{"formula": "CsMgN3O6", "sg": "R3", "xc": "TASK", "calculated E_gap [eV]": 3.53}
{"formula": "tetragonal ScCuOTe", "sg": "P4/nmm, #129", "xc": "HSE", "calculated E_gap [eV]": 1.30}
{"formula": "Li3AgCl4", "sg": "R3m", "case": "-1% biaxial strain in the (0001) plane", "xc": "HSE", "calculated E_gap [eV]": 4.21}
{"formula": "hexagonal Ta-In-Al compound Ta3In3Al2", "sg": "P-62m, #189", "xc": "HSE", "calculated E_gap [eV]": 0.00}
{"formula": "gamma-germanium telluride", "expt.": "GeTe (amorphous): optical gap 0.52 eV (298 K, photon energy where absorption coefficient is 100 cm-1)", "xc": "rMS-RPBEl", "remark": "doubtful: a label or description may not fit the structure that was computed", "calculated E_gap [eV]": 0.40}
{"formula": "cubic potassium sodium antimonide (KNa2Sb)", "sg": "Fm-3m, #225", "expt.": "band gap 1.0 eV", "xc": "GW (G₀W₀@PBE)", "calculated E_gap [eV]": 1.67}
{"formula": "rhombohedral zinc aluminum selenide (Zn3Al2Se6)", "sg": "R3, #146", "xc": "HSE", "calculated E_gap [eV]": 2.84}
{"formula": "La2Y2O4TeSe", "sg": "Amm2", "xc": "GGA-PBEsol", "calculated E_gap [eV]": 2.09}
{"formula": "BC8 silicon", "case": "P = 1.5 GPa", "expt.": "Si (Ia-3) at ambient pressure: band gap 0.03 eV (far-infrared transmission)", "xc": "GGA-PBEsol", "calculated E_gap [eV]": 0.00}
{"formula": "tetragonal GaBP2", "sg": "P-4m2, #115", "case": "-1% [001] uniaxial strain", "xc": "optPBE-vdW", "calculated E_gap [eV]": 0.60}
{"formula": "tetragonal barium cobalt silver carbide (Ba2CoAgC)", "sg": "P4/mmm, #123", "case": "P = 3 GPa", "xc": "HSE12s+SOC", "calculated E_gap [eV]": 0.00}
{"formula": "rhombohedral lanthanum fluorosulfide", "sg": "R-3m, #166", "expt.": "LaSF (P4/nmm): band gap 2.71 eV (powder, diffuse reflectance)", "xc": "LDA (VWN)", "calculated E_gap [eV]": 2.75}
{"formula": "tetragonal cesium nickel fluoride (Cs2NiF5)", "sg": "P4/mmm, #123", "case": "-3.6% [001] uniaxial strain", "xc": "r²SCAN", "remark": "doubtful: two programs disagree under PBEsol", "calculated E_gap [eV]": 1.16}
{"formula": "cubic triiron tetraselenide", "sg": "Fd-3m, #227", "expt.": "Fe3Se4 (C2/m): band gap 0 eV (metallic, no gap)", "xc": "HSE12", "remark": "not the ground state", "calculated E_gap [eV]": 0.00}
{"formula": "tetragonal Zr-Ir-Ga compound ZrIr2Ga", "sg": "I4/mmm, #139", "xc": "LAK", "calculated E_gap [eV]": 0.00}
{"formula": "hexagonal scandium zinc aluminum silicide (Sc3ZnAl3Si2)", "sg": "P-62m, #189", "xc": "HSE", "calculated E_gap [eV]": 0.00}